Simulation summary

formula  space group  method  mean atomic volume [Å³ per atom]  experimental value
Fe4Pd5  I4/mmm, No. 139  r²SCAN  13.9  -
Tb2AlGe3  Pnma  r²SCAN  21.1  -
BaZn2O3  Cmc21, No. 36  r²SCAN  14.9  -
YAuO2  P63/mmc, No. 194  r²SCAN  16.5  -
ottemannite Sn2S3  -  r2SCAN+rVV10  23.8  volume = 23.28 Å³/atom (diffraction)
TiAuGa2  P4/mmm, No. 123  r²SCAN  15.9  -
Cs3IO5  P4/nmm, No. 129  r2SCANh  22.2  -
La2Pd2O7  Fd-3m  r2SCAN+rVV10  13.1  -
BaNi4O8  R-3m, No. 166  r2SCAN+U  13.7  -
CoIn3  P42/mnm  revTPSS  19.8  volume = 20.70 Å³/atom (diffraction)
MgZr2  R-3m, No. 166  optB86b-vdW  23.0  -
Zn4MnSe4S  Imm2  r²SCAN  22.5  -